Benchmark for C14H14CuN4O6 (P-1)

Volume: calculated: r2SCAN+rVV10 9.72 Å³/atom | lab: 10.38 Å³/atom (200 K, diffraction)